{"compound": "(10-10) Ni1 Pt3 surface", "space_group": "No. 194", "system": "outermost layer NiPt, subsurface 2 Pt", "method": "DFT-r2SCAN", "E_vac − E_F [eV]": 5.3}
{"compound": "(110) Al7 Ni3 surface", "space_group": "No. 229", "system": "outermost layer half a layer of Al, subsurface Ni", "method": "DFT-r2SCAN", "E_vac − E_F [eV]": 4.2}
{"compound": "HoPdGa", "space_group": "Pnma", "system": "(100) surface, ending in Ga over Pd", "method": "DFT-r2SCAN", "E_vac − E_F [eV]": 4.4}
{"compound": "rock-salt HgSe", "space_group": "Fm-3m", "system": "(110) surface, ending in half a plane of HgSe over HgSe", "method": "DFT-r2SCAN", "E_vac − E_F [eV]": 4.9}
{"compound": "(111) ordered Sn0.125Ge0.875 surface", "space_group": "No. 215", "system": "outermost layer SnGe3, subsurface Ge", "method": "DFT-r2SCAN", "E_vac − E_F [eV]": 4.8}
{"compound": "(111) cubic V3Si surface", "system": "outermost layer 3 V, subsurface Si", "method": "DFT-r2SCAN", "E_vac − E_F [eV]": 3.9, "experiment": "V3Si (A15 (beta-tungsten structure), Pm-3n): work function = 4.4 eV ((001) face, previous measurement quoted)"}
{"compound": "(013) Al2 Ba1 In1 Mg1 surface", "space_group": "No. 44", "system": "outermost layer Mg, subsurface Al", "method": "DFT-r2SCAN", "E_vac − E_F [eV]": 3.4}
{"compound": "(110) Au1 In2 surface", "space_group": "No. 225", "system": "outermost layer Au1 In2, subsurface Au1 In2", "method": "DFT-r2SCAN", "E_vac − E_F [eV]": 4.3}
{"compound": "Sr2GaSi3", "space_group": "Pmm2", "system": "(001) surface, ending in Ga over Si", "method": "DFT-r2SCAN", "E_vac − E_F [eV]": 5.1}
{"compound": "(111) Ag1 Cu1 In1 Y1 surface", "space_group": "No. 216", "system": "outermost layer Ag, subsurface In", "method": "DFT-r2SCAN", "E_vac − E_F [eV]": 3.9}
{"compound": "(100) Al20 Cr2 La1 surface", "space_group": "No. 227", "system": "outermost layer half a layer of Al, subsurface Al", "method": "DFT-r2SCAN", "E_vac − E_F [eV]": 4.4}
{"compound": "(01-12) Cr3 Ga2 V3 surface", "space_group": "No. 155", "system": "outermost layer half a layer of Ga, subsurface VCr", "method": "DFT-r2SCAN", "E_vac − E_F [eV]": 4.4}
{"compound": "(10-11) B4 Co11 Tb3 surface", "space_group": "No. 191", "system": "outermost layer TbCo3B, subsurface Co", "method": "DFT-r2SCAN", "E_vac − E_F [eV]": 3.9}
{"compound": "ScPt2Si", "space_group": "Cmcm", "system": "(130) surface, ending in Si over Sc", "method": "DFT-r2SCAN", "E_vac − E_F [eV]": 4.4}
{"compound": "(112) Ca1 Pd4 Sb3 Sr2 surface", "space_group": "No. 115", "system": "outermost layer Sb, subsurface Pd", "method": "DFT-r2SCAN", "E_vac − E_F [eV]": 3.6}
{"compound": "(100) In1 Ni4 Sb3 Sr2 surface", "space_group": "No. 115", "system": "outermost layer SrNi2InSb, subsurface SrNi2Sb2", "method": "DFT-r2SCAN", "E_vac − E_F [eV]": 3.9}
{"compound": "UCr6P4", "space_group": "P-6m2", "system": "(10-10) surface, ending in 2 P over Cr", "method": "DFT-r2SCAN", "E_vac − E_F [eV]": 4.9}
{"compound": "Nb6SbTe", "space_group": "Pm-3", "system": "(110) surface, ending in half a plane of SbTe over 2 Nb", "method": "DFT-r2SCAN", "E_vac − E_F [eV]": 4.0}
{"compound": "(01-18) Ca1 O3 V1 surface", "space_group": "No. 167", "system": "outermost layer O, subsurface CaVO", "method": "DFT-r2SCAN", "E_vac − E_F [eV]": 4.4}
{"compound": "(110) Sn1 Zn1 Zr6 surface", "space_group": "No. 200", "system": "outermost layer 2 Zr, subsurface 2 Zr and 2 Zr", "method": "DFT-r2SCAN", "E_vac − E_F [eV]": 3.4}
{"compound": "Sc3Mn3Al7Si5", "space_group": "P63/mmc", "system": "(10-10) surface, ending in 2 Sc over Al2Si2", "method": "DFT-r2SCAN", "E_vac − E_F [eV]": 3.1}
{"compound": "(101) Ge3 Ir1 Sr1 surface", "space_group": "No. 107", "system": "outermost layer half a layer of Sr, subsurface Ge and Ge", "method": "DFT-r2SCAN", "E_vac − E_F [eV]": 2.7}
{"compound": "Sr2Au3GaAl4", "space_group": "P-4m2", "system": "(112) surface, ending in AuAl over Sr2AuGaAl2", "method": "DFT-r2SCAN", "E_vac − E_F [eV]": 3.6}
{"compound": "W3MoTe2Se4S2", "space_group": "P3m1", "system": "(0001) surface, ending in S over W, S, Se and W", "method": "r²SCAN+rVV10", "E_vac − E_F [eV]": 4.9}